With PBEsol, we obtain for PdAu (P4/nmm, #129) an average band velocity magnitude at E<sub>F</sub> of 3.859 10⁵ m/s.
As measured, MoS2 (P63/mmc) has an electron affinity of 4 eV. Calculations on a sheet of rhombohedral MoS<sub>2</sub> (N = 3 layers) with LDA (remark: doubtful) yield an EA of 4.45 eV.
With r2SCAN, we obtain for Hf<sub>Sc</sub> in fcc Sc (1-in-27 replacement) a density of electronic states g(E) within roughly 0.4 eV on either side of the Fermi level of 1.722 states/eV per atom.
With PBE, we obtain for Ir2Pd2GeSi (P3m1) a density of electronic states g(E) within roughly 0.2 eV on either side of the Fermi level of 0.533 states/eV per atom.
Calculations on the (001) surface plane of YO (Fm-3m, #225) (14.5 Å thin film) with PBE yield a density of electronic states g(E) within roughly 0.2 eV on either side of the Fermi level of 0.373 states/eV per atom.
Calculations on Ga<sub>Si</sub> in C54 TiSi<sub>2</sub> (Fddd, #70) (25% Ga substitution) with PBE yield a unit-cell parameter a of 4.878 Å, a lattice parameter b of 8.368 Å, a cell parameter along the c axis of 8.694 Å, a mean distance between the dopant and its 10 nearest neighbours of 2.718 Å and a relative variation of the volume per atom of 4.370 %.
When PtSi (Pnma) is measured, the formation enthalpy is -0.62 eV/atom (298.15 K). Calculations on MnP-type PtSi with optB86b-vdW (remark: doubtful: it includes the strain energy of another functional's geometry) yield a ΔE<sub>f</sub> of -0.64 eV per atom.
With PBEsol, we obtain for Mg<sub>In</sub> (next to 4 As) in In<sub>2</sub>Ga<sub>4</sub>As<sub>5</sub>Sb (Cm, #8) (25% Mg substitution) a unit-cell parameter a of 15.42 Å, a lattice parameter b of 4.051 Å, a cell parameter along the c axis of 10.03 Å, a mean distance between the dopant and its 4 nearest neighbours of 2.571 Å and a relative variation of the volume per atom of -1.206 %.
Calculations on the (110) surface of B2 CoFe (Pm-3m) (12.1 Å film) with PBE yield a γ<sub>surf</sub> of 2.30 J m⁻².
With PBE, we obtain for Cl<sub>S</sub> in ordered MgS<sub>0.5</sub>Se<sub>0.5</sub> (I-4m2, #119) (1-in-8 replacement) a unit-cell parameter a of 8.310 Å, a cell parameter along the c axis of 11.75 Å, a mean distance between the dopant and its 4 nearest neighbours of 2.694 Å and a relative variation of the volume per atom of 1.773 %.
Calculations on neutral S<sub>W</sub> in MoWSSe<sub>3</sub> (P3m1, #156) (24-atom supercell, elemental reference states) with PBE+D3(BJ) yield a formation energy of 5.23 eV.
Calculations on the (010) surface of Pt2GeSi (P21/m) (7.4 Å film) with PBE yield a density of electronic states g(E) within roughly 0.2 eV on either side of the Fermi level of 0.395 states/eV per atom.
Calculations on neutral O<sub>i</sub> in GeO<sub>2</sub> (Pa-3, #205) (24-atom cell, O-rich growth conditions) with PBEsol yield a formation energy of 4.61 eV.
With PET-OMat-S (machine-learned potential), we obtain for FePd<sub>2</sub>Ni<sub>4</sub> (C2/m, #12) a K<sub>0</sub> of 183 GPa.
Calculations on the (10-10) surface plane of Cu<sub>2</sub>InAlO<sub>4</sub> (P-3m1, #164) (8.1 Å thin film) with PBE yield an average nearest-neighbour interatomic distance of 1.898 Å, a height difference between the highest and lowest nuclei in the film of 7.775 Å and a closest atom–atom distance of 1.837 Å.
With PBEsol, we obtain for the (001) surface plane of WGe<sub>2</sub> (I4/mmm, #139) (8.2 Å thin film) a density of electronic states g(E) within roughly 0.2 eV on either side of the Fermi level of 0.646 states/eV per atom.
With LAK, we obtain for the (010) surface plane of zuktamrurite (FeP<sub>2</sub>) (14.0 Å thin film) (remark: doubtful: it includes the strain energy of another functional's geometry) a γ<sub>surf</sub> of 1.51 J m⁻².
With r²SCAN+D4, we obtain for a sheet of 4H-CdI<sub>2</sub> (P6<sub>3</sub>mc, #186) (N = 3 layers) a valence band maximum below the vacuum level of 6.61 eV.
With PBEsol, we obtain for rock salt ZrN a density of electronic states g(E) within roughly 0.4 eV on either side of the Fermi level of 0.314 states/eV per atom.
Calculations on the (010) surface plane of ordered NbAs<sub>0.5</sub>P<sub>0.5</sub> (Imm2, #44) (11.9 Å thin film) with PBEsol yield a density of electronic states g(E) within roughly 0.2 eV on either side of the Fermi level of 0.533 states/eV per atom.
Calculations on Zr<sub>Hf</sub> (site 2 of 2) in ordered Hf<sub>0.75</sub>Ti<sub>0.25</sub>C (P-1, #2) (1-in-12 replacement) with PBEsol yield a unit-cell parameter a of 3.214 Å, a lattice parameter b of 5.557 Å, a cell parameter along the c axis of 5.561 Å, a mean distance between the dopant and its 6 nearest neighbours of 2.302 Å and a relative variation of the volume per atom of 0.267 %.
Experiment gives GaP (F-43m) an ionisation energy of 6.05 eV. With HSE06@PBE, we obtain for the (11-20) surface plane of 2H-GaP (5.7 Å thin film) a valence band maximum below the vacuum level of 6.10 eV.
With r2SCAN, we obtain for the (010) surface of In2AlP2Sb (Imm2) (6.4 Å film) (remark: doubtful: the gap is so narrow that the bands may be crossed or inverted) a calculated minimum direct band gap of 0.806 eV.
With SevenNet-l3i5 (machine-learned potential), we obtain for neutral Vac<sub>O</sub> in ZrO<sub>2</sub> (P4<sub>2</sub>/nmc, #137) (24-atom cell, O-rich growth conditions) a formation energy of 6.04 eV.
With PBEsol, we obtain for HfZrTiN<sub>3</sub> (Imm2, #44) a density of electronic states g(E) within roughly 0.4 eV on either side of the Fermi level of 0.388 states/eV per atom.
With PBEsol, we obtain for the (10-10) surface plane of HfSi (P6<sub>3</sub>/mmc, #194) (9.7 Å thin film) a density of electronic states g(E) within roughly 0.2 eV on either side of the Fermi level of 0.326 states/eV per atom.
With r2SCAN, we obtain for neutral Vac<sub>O</sub> (next to 3 Al and 1 Cu) in AuCuAl<sub>2</sub>O<sub>4</sub> (P-6m2, #187) (32-atom supercell, elemental reference states) a formation energy of 6.05 eV.
With LDA, we obtain for a sheet of ordered Sn<sub>0.5</sub>Ge<sub>0.5</sub>Se (Pmc2<sub>1</sub>, #26) (thickness 1 layer) a conduction-band effective mass of 0.23 mₑ.
Measurements on AlN (P63mc) find an ionisation energy of 9.5 eV (air-exposed epitaxial film, unchanged after sputter and anneal, synchrotron ARUPS). Calculations on the (10-10) surface plane of 2H-AlN (13.5 Å thin film) with HSE06@PBE yield a valence band maximum below the vacuum level of 6.58 eV.
Experiment gives Al4C3 (R-3m) a formation enthalpy of -208.8 kJ/mol (298.15 K). Calculations on rhombohedral Al<sub>4</sub>C<sub>3</sub> with PBE+D3(BJ) (remark: doubtful: it includes the strain energy of another functional's geometry) yield a ΔE<sub>f</sub> of -0.15 eV per atom.
Calculations on a sheet of BiSbSTe<sub>2</sub> (R3m, #160) (thickness 1 layer) with r²SCAN+D3(BJ) yield a reciprocal of the direction-averaged inverse hole effective mass of 0.283 mₑ.
Calculations on InGaAlP3 (Imm2) with PBEsol yield a unit-cell parameter a of 3.948 Å, a lattice parameter b of 3.956 Å, a cell parameter along the c axis of 16.81 Å, a density of 3.851 g/cm^3, an average nearest-neighbour interatomic distance of 2.398 Å and a closest atom–atom distance of 2.372 Å.